HfSi2N4 (I-42d) by DFT-PBE -> lowest ω_opt(Γ) (< 0 if imaginary) 63.86 cm⁻¹, mean electronic dielectric constant ε_∞ 6.476, mean long-wavelength refractive index 2.545, birefringence Δn (n_e − n_o) -0.111
EuCaTi2O6 (P4/mmm) by MACE-MPA-0 (machine-learned potential) -> c44 97.03 GPa
Fe2Ni (C2/m), +1% (001) biaxial strain by MEAM (force field) -> energy relative to the unstrained structure 1.398 meV atom⁻¹, avg. in-plane stress (+ = tension) 1.869 GPa
TiRuO3 (R3c), -3% (0001) biaxial strain by DFT-r2SCAN -> perpendicular strain ε_⊥ along the (0001) normal 3.658 %
AlB4N3P2 (Cm) by rev-vdW-DF2 -> E_form -0.53 eV per atom
InSbOF5 (C2/m) by DFT-r2SCAN -> calculated minimum direct band gap 1.106 eV
SrMgO2 (P4/mmm) by AM05 -> incompressibility 109 GPa
Pt7Ge2Si2 (P3m1), constrained to the Co7Ge2Si2 lattice by DFT (LDA) -> calculated energy gap 0.00 eV
Mg3ZnCd2S3Se3 (Cm), +3% uniaxial strain along [010], other dimensions held by GLLB-SC -> direction-averaged hole mass m_h (harmonic mean) 0.516 m0
KAg2PS4 (I-42m) by DFT-PBE -> G_VRH 13.02 GPa, Hill-averaged Young's modulus 34.96 GPa, c11 61.76 GPa, c12 43.50 GPa, c13 30.94 GPa
C14 CaMg2 by PET-OMat-S (machine-learned potential) -> E_form -0.11 eV per atom [expt.: formation enthalpy -39.4 kJ/mol (by acid solution calorimetry)]
InGaN2 (Cm), +0.8% axial strain in the [100] direction by DFT-PBE -> direction-averaged hole mass m_h (harmonic mean) 0.144 m0, energy relative to the unstrained structure 0.495 meV atom⁻¹, uniaxial stress σ (positive in tension) 1.517 GPa
ZrNi3GeSi3 (Pm), constrained to the TiNi3GeSi3 lattice by DFT-PBEsol -> mean distance to the closest neighbouring atom 2.332 Å, average distance from the Zr site to its 12 nearest neighbors 2.793 Å
HfZrTi2O8 (P422), -4.5% axial strain in the [110] direction by DFT-r2SCAN -> mean transverse strain ε_trans 1.692 %
MgAgCdSn (F-43m) by revPBE+D3(BJ) -> calculated energy gap 0.00 eV
Pb2Cd2SSe3 (Pm) by PET-OMat-S (machine-learned potential) -> average volume per atom 26.1 Å3/atom
Al4In7GaN12 (P3m1) by PET-OMat-S (machine-learned potential) -> G_VRH 70.18 GPa, Hill-averaged Young's modulus 180.4 GPa, c11 246.3 GPa, c12 88.99 GPa, c13 73.73 GPa, c33 298.2 GPa
TiNbRu2 (P4/mmm), +1% (001) biaxial strain by DFT-PBEsol -> average volume per atom 14.9 Å3/atom
Cs2LiGaH4F2 (C2/m), +2% [001] uniaxial strain, lateral dimensions fixed by HSE06@PBE -> calculated minimum direct band gap 3.577 eV
TiRh (Pm-3m), on the lattice of FeRh by DFT-PBE -> DOS within ~0.2 eV of E_F 1.310 states/eV per atom, Fermi velocity averaged over the Fermi surface 3.631 10⁵ m/s
Rb12IClBr10 (C2/m), at 3 gigapascals by DFT-r2SCAN -> average volume per atom 31.3 Å3/atom
Cd3ZnS2Se2 (Cmm2) by PET-OMat-S (machine-learned potential) -> average volume per atom 26.3 Å3/atom
Cs4SnTeS3 (Imm2), Cm-type order, 33% pairs of dissimilar atoms by MACE-MPA-0 (machine-learned potential) (remark: doubtful: it relaxed to a cell whose proportions differ from the given one's by over 8%) -> average volume per atom 46.4 Å3/atom
cotunnite (PbCl2) (Pnma) by SevenNet-0 (machine-learned potential) -> average volume per atom 28.1 Å3/atom [expt.: volume 25.91 Å³/atom (diffraction)]